First-principles data

[DFT (PBE)] GaAl2N3 (space group Cm): effective mass of electrons = 0.27 m_0
[LAK] rhombohedral Cr₃MnSi₄ (space group R3, no. 146) (remark: doubtful): net magnetic moment μ = 0.72 μB per atom
[DFT (PBEsol)] tetragonal Sr₃InNbO₇ (space group I4mm, no. 107): atomic volume = 14.3 A^3/atom
[vdW-DF-C09] NiTe (space group P63/mmc), on the lattice of CrTe (remark: without LO-TO splitting): ω_max(Γ) = 128 cm-1
[PET-MAD-S 1.6 (machine-learned potential)] rhombohedral KH₃F₄ (space group R-3c, no. 167), +3% uniaxial deformation along [1-100] (remark: doubtful: it relaxed to a cell whose proportions differ from the given one's by over 8%): atomic volume = 11.6 A^3/atom; vs lab value: unstrained KH3F4 (R-3c): volume 11.86 Å³/atom (diffraction)
[PET-MAD-S 1.6 (machine-learned potential)] orthorhombic AuCu₃Sn₄ (space group Pmma, no. 51), biaxial ε_∥ = -1%, (001) plane: strain energy per atom = 1.413 meV per atom, mean biaxial stress (tension positive) = -1.076 GPa
[DFT (PBE)] monoclinic HfGeO₄ (hafnium germanate) (space group P2₁/c, no. 14): hole effective mass (harmonic mean over directions) = 1.874 m_0, G_Hill = 106.9 GPa, modulus of elasticity (Hill average) = 273.1 GPa, Poisson's ratio (Hill) = 0.277, longitudinal acoustic velocity (polycrystalline average) = 6.670 km s⁻¹
[DFT (PBE)] O3-type sodium thiochromite: maximum site-projected spin moment = 2.930 Bohr magnetons; vs lab value: ordered moment 3 μB (O3-type layered, rhombohedral, for Cr, quoted experimental value)
[DFT (PBE)] monoclinic In₃Ge₂ (space group C2/m, no. 12) (remark: without LO-TO splitting): ω_max(Γ) = 126 cm-1
[mBJ] monoclinic ordered Mg₀.₅Zn₀.₅S (space group Cm, no. 8): effective mass of electrons = 0.31 m_0
[DFT (PBE)] hexagonal VWC₂ (space group P-6m2, no. 187), +2.25% shear, axes [1-100] and [0001] (remark: doubtful: it includes the strain energy of another functional's geometry): strain energy per atom = 2.425 meV per atom
[DFT (PBEsol)] magnetite (Fe3O4) (space group Fd-3m), at 4 GPa: atomic volume = 9.9 A^3/atom; vs lab value: Fe3O4 (Fd-3m) at ambient pressure: volume 10.56 Å³/atom (diffraction)